When orthorhombic HfWSi (Pnma) (short axis b, intermediate axis a, long axis c) is calculated with DFT-r2SCAN, the lattice constant a is 6.905 Å, the lattice constant b is 3.502 Å and the lattice constant c is 8.158 Å. We ran DFT (LDA) on perovskite CaZrO3 ((001) film at +2% biaxial strain, space group P21/m, pseudocubic axes a ≤ b) (remark: not checked against measurements) and found that its lattice constant a is 4.033 Å, its lattice constant b is 4.033 Å, its lattice constant c is 3.908 Å, its volume per formula unit is 63.53 Å³, its mean bond angle at the anions that join octahedra is 144.7 degrees and its largest deviation of a cell angle from 90° is 2.2 degrees. When ZnO (wurtzite), Be content 33.3% of cation sites (cell and ions relaxed to zero stress, single Zn₃₂Be₁₆O₄₈ SQS cell) is calculated with DFT (LDA) (remark: not checked against measurements), the lattice constant a is 3.011 Å and the lattice constant c is 4.875 Å. We ran r²SCAN+rVV10 on layered hexagonal phase of AlN with a gadolinium cation fraction of 8.33%, constrained to stay flat (0% biaxial strain relative to the wurtzite phase's (0001) plane, one Al₄₄Gd₄N₄₈ SQS cell) (remark: not checked against measurements) and found that its lattice constant a is 3.169 Å and its lattice constant c is 4.560 Å. We ran r²SCAN+rVV10 on cubic zinc-blende ZnO with 25% of the cations substituted by Cd (cell and ions relaxed to zero stress, single Zn₃₆Cd₁₂O₄₈ SQS cell) (remark: not checked against measurements) and found that its lattice constant a is 4.659 Å. In the lab, Pd2Al3 (P-3m1) shows a = 4.21, c = 5.15 Å. We ran DFT-PBEsol on trigonal Pd₂Al₃ (P3̄m1) (D513 structure) and found that its lattice constant a is 4.207 Å and its lattice constant c is 5.151 Å. We ran r²SCAN+rVV10 on wurtzite AlN with In on 4.17% of the cation sites and Gd on 4.17% of the cation sites (stress-free, one quasi-random Al44In2Gd2N48 cell) (remark: not checked against measurements) and found that its lattice constant a is 3.154 Å and its lattice constant c is 5.037 Å. When layered perovskite Sr₂TiO₄ (Ruddlesden-Popper) with 1 La in place of Sr and 1 Sc in place of Ti for every 4 formula units (lowest arrangement found, stress-free, space group P1, the ideal Ruddlesden-Popper cell's axes a ≤ b) is calculated with DFT (LDA) (remark: not checked against measurements), the lattice constant a is 3.870 Å, the lattice constant b is 3.876 Å, the lattice constant c is 12.394 Å, the volume per formula unit is 92.96 Å³, the mean bond angle at the anions that join octahedra is 173.5 degrees and the largest deviation of a cell angle from 90° is 0.2 degrees. We ran DFT (LDA) on w-AlN:B with B at 25% of cation sites, located in every other (0001) cation plane (Al₃₆B₁₂N₄₈ supercell, cell shape and volume relaxed to zero stress) (remark: not checked against measurements) and found that its lattice constant a is 2.989 Å and its lattice constant c is 4.737 Å. When wurtzite Al0.67Sc0.33N with B on 8.33% of the cation sites ((0001) film at -2% biaxial strain, one quasi-random Al28Sc16B4N48 cell) is calculated with DFT (LDA) (remark: not checked against measurements), the lattice constant a is 3.165 Å and the lattice constant c is 4.971 Å. In the lab, Pd2Sn (Pnma) shows a = 5.65, b = 4.31, c = 8.12 Å (on the paper's own axes). We ran DFT-r2SCAN on paolovite (Pd₂Sn) (short axis b, intermediate axis a, long axis c) and found that its lattice constant a is 5.699 Å, its lattice constant b is 4.337 Å and its lattice constant c is 8.160 Å. When anatase TiO2 with 4 Ga for Ti and 4 Ta for Ti in 8 formula units (lowest arrangement found, stress-free, space group P2/c, the ideal anatase cell's axes a ≤ b) is calculated with DFT (LDA) (remark: not checked against measurements), the lattice constant a is 3.789 Å, the lattice constant b is 3.789 Å, the lattice constant c is 9.930 Å, the volume per formula unit is 35.64 Å³ and the largest deviation of a cell angle from 90° is 0.2 degrees. When rutile TiO2 with 1 Ca for Ti and 2 Ta for Ti in 8 formula units (lowest arrangement found, stress-free, space group Cm, the ideal rutile cell's axes a ≤ b) is calculated with DFT-PBEsol (remark: not checked against measurements), the lattice constant a is 4.712 Å, the lattice constant b is 4.712 Å, the lattice constant c is 3.045 Å, the volume per formula unit is 33.79 Å³ and the largest deviation of a cell angle from 90° is 1.6 degrees. When layered hexagonal phase of GaN with a scandium cation fraction of 58.3%, constrained to stay flat (cell and ions relaxed to zero stress, single Sc₂₈Ga₂₀N₄₈ SQS cell) is calculated with r²SCAN+rVV10, the lattice constant a is 3.553 Å and the lattice constant c is 4.499 Å. When LuCu2In (Fm-3m) is measured, a = 6.509 Å (MnCu2Al type). We ran RPBE on Heusler LuCu2In (Fm-3m) and found that its lattice constant a is 6.648 Å. We ran DFT-HSE06 on polar orthorhombic (Pca21) HfO2 with Y on 12.5% of the cation sites, Ti on 6.25% of the cation sites and compensating vacancies on 3.12% of the O sites (stress-free, one quasi-random Hf26Y4Ti2O62 cell) (remark: not checked against measurements; the polar phase is strongly distorted) and found that its lattice constant a is 5.214 Å, its lattice constant b is 5.081 Å and its lattice constant c is 5.092 Å.